| formula | symmetry | system | functional | remark | result | expt. |
|---|---|---|---|---|---|---|
| Co3Mn2Si | Cmmm | - | r²SCAN | - | largest atomic moment 3.29 μB; magnetisation 1.59 T; size of the spin polarisation at Fermi level 72 %; lead of parallel spins over the best other order 41 meV per magnetic atom | - |
| In2Cd5Te8 | I-4m2 | - | r²SCAN+rVV10 | - | energy of formation -0.49 eV per atom | - |
| GaTiTaO6 | P42nm | (110) surface | r²SCAN | - | semilocal electron affinity 5.33 eV; semilocal ionisation energy 7.71 eV | - |
| W24Mo7Si | Fm-3m | - | r²SCAN | - | bulk modulus 307 GPa | - |
| Zn3Ni4Fe | P4/mmm | - | r²SCAN | the magnetic order is undecided | net moment 0.00 μB per atom | - |
| BiSb3Te6 | R3m | - | HSE06 with spin-orbit coupling | - | excess of the least direct gap over the band gap by HSE06 with spin-orbit coupling 0.03 eV; narrowing of HSE06's band gap by spin-orbit coupling 0.41 eV | - |
| Ir3Sn7 | Im-3m | - | r²SCAN | - | net moment 0.00 μB per atom | - |
| WMnO4 | P2/c | - | r²SCAN | - | largest atomic moment 4.08 μB; magnetisation 0.00 T; lead of parallel spins over the best other order -22 meV per magnetic atom | ordered moment 4.6 μB (for Mn, at a low temperature, by neutron powder diffraction, on a polycrystal) |
| ordered ZnSn0.5Si0.5N2 | Pmn21 | chromium on the tin site | the study of a defect (r²SCAN, against HSE06's band edges) | - | defect's formation energy in mid-gap, under the growth that favours it 0.88 eV | - |
| W2N3 | P63/mmc | (0001) surface, slab: large | the study of adsorption in HSE06+D4 (starting from r²SCAN's structures) | - | adsorption energy of O by HSE06+D4 -1.113 eV | - |
| Hg4SiSe6 | Cc | - | r²SCAN+rVV10 | - | net moment 0.00 μB per atom | - |
| Y2Ni5B4 | C2/m | (110) surface, no spin | r²SCAN | - | work function 3.89 eV | - |
| PbAs2O6 | P-31m | - | r²SCAN | - | density 6.55 g/cm³; energy above competing phases -74 meV/atom; cohesive energy 4.21 eV/atom | density 6.42 g/cm³ (288 K, specific gravity 15/15 C, crystalline salt) |
| Mo12In11FeO48 | Cmmm | - | r²SCAN+U | the magnetic order is undecided | net moment 0.10 μB per atom | - |
| ordered Cd0.4Zn0.6S | R3m | - | r²SCAN+rVV10 | - | calculated least direct gap 1.78 eV | - |
| GaMgAgSe3 | Cm | - | HSE06 | - | calculated least direct gap 1.36 eV | - |
| TiGe2O6 | C2/c | (110) surface, sites: 1 | the study of adsorption in the RPA (on RPBE's orbitals and r²SCAN's structures) | - | adsorption energy of CO in the RPA -0.23 eV | - |
| AlGa2AsTe3 | Cm | - | r²SCAN | - | volume 28.9 Å³ per atom | - |
| chalcopyrite CdGeAs2 | - | hydrogen in an interstitial position | r²SCAN, against HSE06's band edges | - | formation energy of interstitial H⁺ at the valence-band top 1.08 eV | - |
| Ta3Te2 | I4/mmm | - | LDA | - | energy of formation -0.26 eV per atom | - |
| V5Si3 | I4/mcm | - | r²SCAN | - | energy of formation -0.62 eV per atom | formation enthalpy -110.5 kcal/mol (298 K) |
| chalcopyrite InCuTe2 | - | - | HSE06 | - | calculated least direct gap 0.98 eV; calculated band gap with spin-orbit coupling 0.73 eV | band gap 0.95 eV (chalcopyrite, 298 K) |
| K4GeSe4 | P-421c | - | r²SCAN+rVV10 | - | volume 32.6 Å³ per atom | - |
| Co3ScSi2 | P6/mmm | - | r²SCAN | - | energy of formation -0.57 eV per atom | - |
| Ga8Sr8O19(0 4 1) surface | Cm | - | r²SCAN | may be polar | surface energy 1.10 J/m² | - |
| Ag2CdSiTeS3 | Cm | - | HSE06 | - | calculated band gap 1.50 eV | - |
| MgCd3Te4 | P-43m | interstitial Cl | the study of a defect (r²SCAN+rVV10, against HSE06's band edges) | - | defect's formation energy in mid-gap, under the growth that favours it 2.00 eV; interstitial's formation energy in mid-gap, from its element -0.36 eV | - |
| Fe4MnSi3 | Cmcm | - | r²SCAN | - | energy of formation -0.30 eV per atom | - |
| RhCa | Cmcm | - | r²SCAN | - | calculated band gap 0.00 eV | - |
| BaMg2S3 | Immm | (011) surface | r²SCAN+rVV10 | - | surface energy 0.70 J/m² | - |
| MoNb3Ta6 | P21/m | - | r²SCAN | - | energy of formation -0.04 eV per atom | - |
| Sn2MnSr2O8(1 0 0) surface | C2/m | - | r²SCAN+rVV10 | - | surface energy 1.01 J/m² | - |